Simulation summary

compound	space group	case	functional	result	measured
Zn2Si2C3	No. 160	-	DFT (PBEsol)	density of states within about 0.2 eV of the Fermi energy 0.167 states/eV per atom	-
B2 InPd	-	-	DFT-LDA	density of states within about 0.2 eV of the Fermi energy 0.334 states/eV per atom; Fermi-surface average of vF 10.30 10⁵ m/s; polycrystalline shear modulus in the Voigt-Reuss-Hill approximation 35.56 GPa; polycrystalline Young's modulus (Hill) 99.13 GPa; c11 176.3 GPa; c12 145.1 GPa	-
Ga2La	No. 191	-	DFT (PBEsol)	density of states within about 0.2 eV of the Fermi energy 0.552 states/eV per atom; Fermi-surface average of vF 4.570 10⁵ m/s; temperature of fusion (T_fus) 1620 K	melting point 1450 °C (congruent)
FeCoPdIr	Pmmm	-	DFT (PBEsol)	density of states within about 0.2 eV of the Fermi energy 1.127 states/eV per atom; Fermi-surface average of vF 3.034 10⁵ m/s; spin polarization near the Fermi level 6.84 %; largest on-site spin moment 2.724 Bohr magnetons	-
Sb2AsPF	No. 12	+2% equibiaxial strain in (001)	DFT-LDA	density of states within about 0.2 eV of the Fermi energy 0.185 states/eV per atom; total energy per atom referenced to zero strain 4.144 meV per atom; average in-plane normal stress (+ tensile, − compressive) 1.517 GPa	-
LaSc3N	No. 221	-	DFT-LDA	density of states within about 0.2 eV of the Fermi energy 1.229 states/eV per atom	-
NbTaS5	No. 107	-	r2SCAN meta-GGA	density of states within about 0.2 eV of the Fermi energy 0.423 states/eV per atom	-
Pb2Ir3Se2	No. 166	-	WC	density of states within about 0.2 eV of the Fermi energy 0.318 states/eV per atom	-
vacancy-ordered double perovskite cesium hexachlorotungstate(IV)	No. 225	-	DFT (PBE)	density of states within about 0.2 eV of the Fermi energy 1.357 states/eV per atom; polycrystalline shear modulus in the Voigt-Reuss-Hill approximation 7.79 GPa; polycrystalline Young's modulus (Hill) 20.17 GPa; c11 24.26 GPa; c12 12.42 GPa; c44 9.36 GPa	-
TaGe	No. 109	-	r2SCAN meta-GGA	density of states within about 0.2 eV of the Fermi energy 0.815 states/eV per atom; Fermi-surface average of vF 2.397 10⁵ m/s	-
AgCo	No. 166	-	DFT (PBE)	density of states within about 0.2 eV of the Fermi energy 1.004 states/eV per atom; Fermi-surface average of vF 3.517 10⁵ m/s; spin polarization near the Fermi level -70.58 %; largest on-site spin moment 1.835 Bohr magnetons; energy relative to the Cmmm phase -46.21 meV per atom	-
NaCl-type chromium monocarbide	-	-	DFT (PBE)	density of states within about 0.2 eV of the Fermi energy 0.976 states/eV per atom; Fermi-surface average of vF 2.525 10⁵ m/s; spin polarization near the Fermi level 53.49 %; polycrystalline shear modulus in the Voigt-Reuss-Hill approximation 111.5 GPa; polycrystalline Young's modulus (Hill) 289.7 GPa; c11 476.3 GPa	-
MoNb3N4	No. 25	uniaxial strain ε = +4.5% along [010]	DFT (PBE)	density of states within about 0.2 eV of the Fermi energy 0.316 states/eV per atom	-
BiAgAu2	No. 187	-	WC	density of states within about 0.2 eV of the Fermi energy 0.411 states/eV per atom; Fermi-surface average of vF 8.579 10⁵ m/s	-
CoPt	Pm-3m	-	PW91	density of states within about 0.2 eV of the Fermi energy 1.645 states/eV per atom; Fermi-surface average of vF 2.515 10⁵ m/s; spin polarization near the Fermi level -85.91 %; largest on-site spin moment 1.938 Bohr magnetons	CoPt (P4/mmm): ordered moment 1.7 μB (for Co, on a powder)
NiZrSi2	No. 31	-	PBE+rVV10L	density of states within about 0.2 eV of the Fermi energy 0.292 states/eV per atom	-